DFT results

Experiment gives unstrained ZrMo2O8 (C2/c) a volume of 13.00 Å³/atom (diffraction). beta-zirconium(IV) molybdate (-1.5% uniaxial strain parallel to [001]) was studied in DFT-PBEsol, where its volume equals 12.8 Å³/atom. TiAg₅ in No. 189 was studied in PET-OMAD-S (machine-learned potential), where its elastic constant C44 equals 34.79 GPa, its Poisson's ratio (Hill average) equals 0.339, its longitudinal speed of sound in a polycrystal equals 4.277 km/s, its transverse speed of sound in a polycrystal equals 2.110 km/s and its elastic Debye temperature equals 277.2 K.